DFT results

## TiAl3 (I4/mmm), at 300 K
r2SCAN meta-GGA results
remark: metallic, and in good metals electrons carry most of the heat; the lattice part leaves out scattering by electrons, so may be too high
electronic thermal conductivity by Wiedemann Franz at 300 K: 53 W/(m K)
lattice thermal conductivity (a): 34 W/(m K)
lattice thermal conductivity (b): 34 W/(m K)
lattice thermal conductivity (c): 13 W/(m K)

## BaCuTe$_2$O$_7$ (Ama2)
r²SCAN and HSE06 results
strongest infrared line: 401 cm-1
strongest infrared line's intensity: 1056 km/mol
total infrared intensity: 7750 km/mol
highest polar longitudinal frequency: 787 cm-1

## Mg$_2$ZnMoO$_6$ (R3), p-type conduction
r²SCAN + SOC results
Seebeck coefficient at 900 K (doping 1e+18 per cm³): 804 μV/K
Seebeck coefficient at 900 K (doping 1e+19 per cm³): 606 μV/K
Seebeck coefficient at 900 K (doping 1e+20 per cm³): 407 μV/K
Seebeck coefficient at 900 K (doping 1e+21 per cm³): 211 μV/K

## Na$_2$PtO$_2$ (Immm)
r2SCAN meta-GGA results
electron Frohlich coupling: 2.21
electron polaron binding: 102 meV
electron polaron mass: 1.5 m_e
mean longitudinal polar phonon: 46 meV

## BaPdTeO6 (P312)
r2SCAN meta-GGA results
rms displacement at 298 K (Ba, c): 0.076 Å
rms displacement at 298 K (Ba, perpendicular to c): 0.099 Å
rms displacement at 298 K (Pd, c): 0.077 Å
rms displacement at 298 K (Pd, perpendicular to c): 0.062 Å
rms displacement at 298 K (Te, c): 0.076 Å
rms displacement at 298 K (Te, perpendicular to c): 0.063 Å

## K$_2$Pb(SO$_4$)$_2$ (R$\bar{3}$m)
r2SCAN meta-GGA results
energy above hull: 0.0 meV/atom
cohesive energy: 4.40 eV/atom
density: 4.37 g/cm³
formation energy with spin-orbit coupling: -1.824 eV/atom
expt.: density 4.33 g/cm³ (palmierite)

## CsSCN (Pnma)
r²SCAN+rVV10 results
highest phonon frequency: 2112 cm-1
highest longitudinal phonon frequency at gamma: 2112 cm-1
mean phonon frequency: 383 cm-1
Debye temperature of the mean phonon frequency: 734 K
widest phonon gap: 1283 cm-1
zero point energy: 71.2 meV/atom
expt.: Debye temperature 132 K (from elastic constants, from room-temperature ultrasonic elastic constants)

## Th$_3$Bi$_4$ (I$\bar{4}$3d)
r²SCAN+rVV10 results
remark: may be too low, without LO-TO splitting
highest phonon frequency: 123 cm-1